## intermetallic Ag3Au (I4/mmm)
r2SCAN meta-GGA results
Ag 4d PDOS per atom integrated over occupied states: 9.9
DOS-weighted average of E − EF over occupied Ag 4d states: -4.70 eV
Au 5d PDOS per atom integrated over occupied states: 9.8
DOS-weighted average of E − EF over occupied Au 5d states: -4.33 eV

## intermetallic Rh4PtGa5 (P4/mmm)
r2SCAN meta-GGA results
bulk modulus K: 205 GPa

## intermetallic LaYCu2Bi4 (P4mm)
r2SCAN+rVV10 results
interband contribution to ε2 at 0.5 eV: 47
interband contribution to ε2 at 0.75 eV: 21
interband contribution to ε2 at 1 eV: 15
interband contribution to ε2 at 1.25 eV: 14
interband contribution to ε2 at 1.5 eV: 17
interband contribution to ε2 at 2 eV: 20

## intermetallic Ba3Cu2Al7 (R-3m)
r2SCAN meta-GGA results
zz component of the Cu electric-field-gradient tensor in its principal axis system: -1.02 ×10²¹ V/m²
EFG asymmetry parameter η at the Cu site: 0.00
size of the Cu NMR quadrupolar coupling CQ: 5.43 MHz
max. NQR freq. (Cu): 2.72 MHz

## CaCu3Ti4O12 (Im-3)
HSE06 hybrid DFT results
maximum absolute local magnetic moment on Cu (atomic-sphere integration): 0.74 μ_B
experiment: ordered moment = 0.796 μB (for Cu, at 2 K, by neutron diffraction, on a single crystal)

## intermetallic LaMg2InSn (I4mm)
r2SCAN meta-GGA results
theoretical energy band gap: 0.00 eV

## PuBr3-type DyCl3
HSE06 hybrid DFT results
remark: 4f levels left out
theoretical energy band gap: 4.80 eV

## Pb2ScNbO6 (P21/c)
r2SCAN meta-GGA results
average Bader charge of Pb: 1.42 e
average Bader charge of Sc: 2.12 e
average Bader charge of Nb: 2.86 e
average Bader charge of O: -1.30 e

## Cs2 Pb2 S2 Se1 (C2/m)
r2SCAN+rVV10 results
Cs 5p PDOS per atom integrated over occupied states: 6.0
DOS-weighted average of E − E_VBM over occupied Cs 5p states: -8.38 eV
Pb 6s PDOS per atom integrated over occupied states: 1.8
DOS-weighted average of E − E_VBM over occupied Pb 6s states: -7.55 eV
Pb 6p PDOS per atom integrated over occupied states: 1.8
Se 4p PDOS per atom integrated over occupied states: 4.9

## cerium copper fluoride CeCuF5 (C2/c)
r2SCAN meta-GGA results
spin polarization P of the electric current: -94 %

## Cu1 O8 Rh1 S2 (C2/m)
r2SCAN meta-GGA results
m(Cu): 0.30 μ_B
m(Rh): -0.27 μ_B

## intermetallic HfAg2Zn3 (P4/mmm)
r2SCAN meta-GGA results
shortest Ag–Zn distance: 2.72 angstrom
shortest Hf–Zn distance: 2.88 angstrom

## Ge1 Pt1 S2 Se1 (C2/m)
r2SCAN+rVV10 results
electron DOS mass mde: 0.43 mₑ
conduction-band effective DOS at 300 K: 7e+18 per cm³
ΔE to next CB: 0.90 eV
effective mass (holes): 0.89 mₑ
mh* (DOS): 0.93 mₑ
300 K effective density of valence-band states NV: 2.2e+19 per cm³

## titanium tantalum gallium nitride TiTaGaN (P-6m2)
r2SCAN meta-GGA results
Ti 3d PDOS per atom integrated over occupied states: 2.7
DOS-weighted average of E − EF over occupied Ti 3d states: -2.81 eV
Ta 5d PDOS per atom integrated over occupied states: 3.7
DOS-weighted average of E − EF over occupied Ta 5d states: -3.62 eV
Ga 4s PDOS per atom integrated over occupied states: 1.1
DOS-weighted average of E − EF over occupied Ga 4s states: -6.85 eV

## Fe1 O5 S1 (C2/c)
r2SCAN+U results
splitting between the top valence band and the next same-spin band: 0.00 eV

## Ti6Mo2Zn (C2/m)
r2SCAN meta-GGA results
volume per atom: 16.3 Å3/atom